MS2 run on K₃SbS₃ in #160 finished: volume = 30.6 Å³/atom
GGA-PBEsol run on titanium selenide (TiSe₂) in #136 (remark: without LO-TO splitting) finished: highest-frequency Γ mode without LO–TO splitting = 321 1/cm
Stillinger-Weber (force field) run on mercury telluride (HgTe) in #136, biaxial ε∥ = +0.5%, (001) plane (remark: without LO-TO splitting) finished: highest-frequency Γ mode without LO–TO splitting = 202 1/cm [measured: HgTe (zinc blende, F-43m): highest zone-centre phonon = 116 cm⁻¹ (film, 1.5 K, resonant Raman scattering)]
GGA-PBEsol run on In5P2Sb3 in Imm2 finished: volume = 30.6 Å³/atom
rVV10 run on ordered Hf₀.₈Zr₀.₂S₁.₈Te₀.₂ in #156, +3% strain along [112̄0], no Poisson relaxation finished: DOS within ~0.4 eV of EF = 0.226 states/eV per atom, strain energy Es = 7.562 meV atom⁻¹, tension-positive uniaxial stress = 3.425 GPa
PET-OMat-S (machine-learned potential) run on MnLaAsO₆ in #149 (remark: without LO-TO splitting) finished: highest-frequency Γ mode without LO–TO splitting = 680 1/cm
r²SCAN run on Y-Pt-Zn compound Y₂Pt₃Zn in #166 finished: ρλ figure of merit for c-axis transport = 9.929 10⁻¹⁶ Ω m²
r²SCAN run on Li-V-Co-Al compound LiVCoAl in #216, biaxial ε∥ = +2.4%, (001) plane finished: lowest zone-center optical phonon frequency (negative if imaginary) = 217.9 1/cm
HISS run on Co-Ni compound Co₃Ni₅ in #10 (remark: doubtful: the cell isn't fully relaxed) finished: net magnetic moment μ = 1.28 μ_B/atom
r²SCAN run on Heusler GaMnRu₂ in #225 (remark: not the ground state) finished: volume = 13.2 Å³/atom
GGA-PBEsol run on hafnium palladium germanide (HfPdGe) in #216 finished: direction-averaged hole mass mh (harmonic mean) = 0.447 mₑ, arithmetic mean of the Voigt and Reuss shear moduli = 60.05 GPa, Hill-averaged Young's modulus = 159.1 GPa, C11 = 203.2 GPa, C12 = 125.0 GPa
PET-MAD-S 1.6 (machine-learned potential) run on strontium oxide (SrO₂) in #63, +2.25% uniaxial deformation along [001] (remark: doubtful: it relaxed to a cell whose proportions differ from the given one's by over 8%) finished: volume = 17.4 Å³/atom [measured: unstrained SrO2 (I4/mmm): volume = 13.76 Å³/atom (diffraction)]
MACE-MPA-0 (machine-learned potential) run on magnesium bismuth oxide (Mg₄Bi₆O₁₃) in #38 finished: volume = 15.8 Å³/atom
GW (G0W0 from r2SCAN) run on Cd₅Mg₂STe₆ in #160, +2.4% (0001) biaxial strain, out-of-plane dimension fixed finished: calculated minimum direct band gap = 1.343 eV
MS-B86bl run on Ag₂BC₂ in #139 finished: DOS within ~0.2 eV of EF = 0.334 states/eV per atom
PET-MAD-S 1.6 (machine-learned potential) run on ordered Hf₀.₅Zr₂.₅Rh₂Cu in #107 finished: volume = 17.6 Å³/atom
r²SCAN run on Ta-Nb-Co-Ag compound TaNbCo₃Ag in #160 finished: DOS within ~0.2 eV of EF = 1.073 states/eV per atom
PET-OMat-S (machine-learned potential) run on V-Mo-Cr compound V₂MoCr in #216, biaxial ε∥ = +1.5%, (001) plane finished: volume = 13.7 Å³/atom
r2SCAN+D3(BJ) run on LaHO₂ in #11 finished: volume = 13.3 Å³/atom
GGA-PBEsol run on Nb₆CN₂ in #162 finished: C33 = 443.2 GPa, C44 = 141.1 GPa, frequency of the highest optical mode at Γ in the computed cell = 662.0 1/cm, formation energy referenced to the P3̄1m phases of Nb₂N and Nb₂C = -8.626 meV atom⁻¹, νH = 0.296, longitudinal sound speed in the polycrystalline material = 7.316 km s⁻¹
HSEsol run on Ca2MgPd2 in Immm, +2.4% biaxial strain in the (001) plane finished: DOS within ~0.2 eV of EF = 0.355 states/eV per atom, strain energy Es = 8.773 meV atom⁻¹, average in-plane stress (tensile positive) = 2.670 GPa
GGA-PBEsol run on Sr-Zn-Tl compound Sr₄ZnTl in #123 finished: K0 = 20 GPa
RPA@r2SCAN run on zirconium vanadium boride (ZrV₂B₂) in #139 (remark: doubtful: it includes the strain energy of another functional's geometry) finished: heat of formation = -0.63 eV atom⁻¹
GGA-PBEsol run on ScCsC₂S₆ in #148 finished: C13 = 17.59 GPa, C33 = 34.68 GPa, C44 = 5.16 GPa, νH = 0.343, longitudinal sound speed in the polycrystalline material = 3.751 km s⁻¹, transverse wave speed cT in a polycrystalline solid = 1.833 km s⁻¹
PET-OMat-S+D3(BJ) (machine-learned potential) run on Rb2CsRhF6 in Fm-3m (remark: without LO-TO splitting) finished: highest-frequency Γ mode without LO–TO splitting = 534 1/cm
PET-OMAD-S (machine-learned potential) run on ordered HgSe₀.₄Te₀.₆ in #119 finished: K0 = 44 GPa
optPBE-vdW run on niobium tungsten ruthenium silicide (NbWRu₆Si₄) in #139, under 4 GPa pressure finished: DOS within ~0.4 eV of EF = 0.518 states/eV per atom
LDA run on Nb-Al-Mo compound Nb₂AlMo in #123 finished: volume = 16.1 Å³/atom
GGA-PBEsol run on La3YO in Pm-3m finished: (ρλ)_avg over directions = 13.68 10⁻¹⁶ Ω m², νH = 0.261, longitudinal sound speed in the polycrystalline material = 3.939 km s⁻¹, transverse wave speed cT in a polycrystalline solid = 2.240 km s⁻¹, ΘD (elastic) = 248.9 K
PET-MAD-S 1.6 (machine-learned potential) run on Au₃Rb₂KCs₃Cl₃ in #8 finished: K0 = 12 GPa
r²SCAN run on Zn₂Be₃SeTe₄ in #160, -2.25% strain along [112̄0], no Poisson relaxation finished: strain energy Es = 4.270 meV atom⁻¹, tension-positive uniaxial stress = -2.614 GPa
r²SCAN run on Y3AlO in Pm-3m finished: νH = 0.246, longitudinal sound speed in the polycrystalline material = 5.759 km s⁻¹, transverse wave speed cT in a polycrystalline solid = 3.341 km s⁻¹, ΘD (elastic) = 400.0 K